r2SCAN meta-GGA gives RbIBr (Cm) (remark: without LO-TO splitting) a highest optical phonon frequency at Γ of 188 cm-1.
HSE06 hybrid DFT predicts that Sn3MgN4 (Pm-3m, no. 221) (remark: without LO-TO splitting) has a highest optical phonon frequency at Γ of 441 cm-1.
r2SCAN meta-GGA predicts that K2AgCoCl6 (P-3m1) (remark: without LO-TO splitting) has a highest optical phonon frequency at Γ of 327 cm-1.
MACE-MPA-0 (machine-learned potential) gives Ag2GaO4 (I41/a) (remark: without LO-TO splitting) a highest optical phonon frequency at Γ of 537 cm-1.
rigid-ion Morse (force field) predicts that Sn2ZnO5 (C2/c, no. 15) (remark: without LO-TO splitting) has a highest optical phonon frequency at Γ of 860 cm-1.
PET-MAD-S 1.6 (machine-learned potential) predicts that ordered AlAs0.75Sb0.25 (R3m, no. 160) (remark: without LO-TO splitting) has a highest optical phonon frequency at Γ of 375 cm-1.
EAM (force field) predicts that TiPt2Al (P4/mmm) (remark: doubtful: it relaxed to a cell whose proportions differ from the given one's by over 8%; without LO-TO splitting) has a highest optical phonon frequency at Γ of 276 cm-1.
Stillinger-Weber (force field) gives wurtzite ZnS (P63mc) (+1.5% biaxial strain in the (11-20) plane) (remark: without LO-TO splitting) a highest optical phonon frequency at Γ of 468 cm-1. Experiment gives unstrained ZnS (F-43m) a highest zone-centre phonon of 277 cm⁻¹ (Raman scattering at room temperature).
PET-OMat-S (machine-learned potential) gives L10 NiPd (P4/mmm) (remark: without LO-TO splitting) a highest optical phonon frequency at Γ of 238 cm-1.
DFT (PBEsol) gives LuLiTe2 (R-3m, no. 166) (remark: without LO-TO splitting) a highest optical phonon frequency at Γ of 220 cm-1.
PET-OMat-S (machine-learned potential) gives AlZnNd (P-62m, no. 189) (remark: without LO-TO splitting) a highest optical phonon frequency at Γ of 232 cm-1.
DFT (PBEsol) gives Al4B2N4AsP (Cm, no. 8) (remark: without LO-TO splitting) a highest optical phonon frequency at Γ of 796 cm-1.
HSE06 hybrid DFT gives In4AuAgLa2 (Amm2, no. 38) (remark: without LO-TO splitting) a highest optical phonon frequency at Γ of 161 cm-1.
PET-OMat-S+D3(BJ) (machine-learned potential) predicts that C24H22N2O4 (P-1, no. 2) (remark: without LO-TO splitting) has a highest optical phonon frequency at Γ of 3184 cm-1.
PET-OMat-S (machine-learned potential) predicts that Nb3Si2 (P4/mbm, no. 127) (remark: without LO-TO splitting) has a highest optical phonon frequency at Γ of 445 cm-1.
PET-OMat-S (machine-learned potential) gives GaCrInF6 (C2, no. 5) (remark: without LO-TO splitting) a highest optical phonon frequency at Γ of 475 cm-1.